DFT results

Compound	Symmetry	Case	expt.	Method	Remark	Result
ordered Cd₀.₅Zn₀.₅Ge₂O₅	Amm2	under biaxial strain of -1.6% in the (001) plane	-	LDA	-	calculated band gap Eg 1.1 eV
Co1 Rh1 Ru1 Ta1	Pmmm	+3% strain along the [010] axis, no transverse cell relaxation	-	PET-OMat-S (machine-learned potential)	-	minimum optical phonon frequency ω_min at the Γ point (imaginary modes negative) 110.9 1/cm
Hf1 O4 Si1	P4̄m2	under an applied pressure of 20 GPa	-	HSE06	-	calculated lowest direct bandgap 4.185 eV
CuInSn2O6	Pmm2	+2.4% uniaxial strain along [001], other dimensions held	-	HSE03	-	calculated band gap Eg 0.0 eV
ordered Mg₀.₅Zn₀.₅SnO₃	R3	under an applied pressure of 6 GPa	-	PBEsol	-	unit cell dimension a 5.246 Å; lattice constant c 13.85 Å; density 6.386 g/cc; mean nearest-neighbour distance 2.017 Å; shortest bond length from Mg to its first coordination sphere 2.023 Å; maximum first-shell bond length around magnesium 2.144 Å
Mg6 S3 Se2 Te1	P3m1	-	-	PBEsol	doubtful: it includes the strain energy of another functional's geometry	enthalpy of formation -1.2 eV atom⁻¹
As1 Co1 P2 W2	C2/m	-	-	PBE	-	largest single-site spin moment (m_max) 0.000 μB
Bi1 S3 Sb1	Pnma	-	-	PBEsol	-	density 5.937 g/cc; mean nearest-neighbour distance 2.596 Å; unit cell dimension a 11.13 Å; unit cell dimension b 3.906 Å; lattice constant c 10.99 Å; mean first-shell distance at the S site 2.686 Å
Ti	Fm3̄m	-	Ti (P63/mmc): volume = 17.66 Å³/atom (diffraction)	PBE	-	V/N 17 Å^3/atom
Ca1 Cu3 O12 Pt4	Im3̄	-	-	MACE-MPA-0 (machine-learned potential)	-	enthalpy of formation -0.9 eV atom⁻¹
Ca1 O6 Pb1 Sn2	Pmm2	in the unit cell of CaPbZr₂O₆	-	PBEsol	-	calculated band gap Eg 0.9 eV
Hf5CN4	R-3m	+0.75% biaxial strain in the (0001) plane	-	SevenNet-0 (machine-learned potential)	-	V/N 12 Å^3/atom
Cl5 P1	P2₁/c	-	-	LDA	-	calculated band gap Eg 2.2 eV
BaTiO3	Pm-3m	-	density = 6.02 g/cm³ (cubic), a = 3.996 Å (cubic perovskite)	LDA	-	density 6.346 g/cc; mean nearest-neighbour distance 2.132 Å; unit cell dimension a 3.937 Å; average nearest-neighbor distance at the 12-coordinate Ba site 2.784 Å
As1 Ga2 N1	Cm	-	-	GLLB-SC	-	calculated lowest direct bandgap 1.014 eV
Co6Cu	R-3m	-2% biaxial strain in the (0001) plane	-	MEAM (force field)	-	V/N 11 Å^3/atom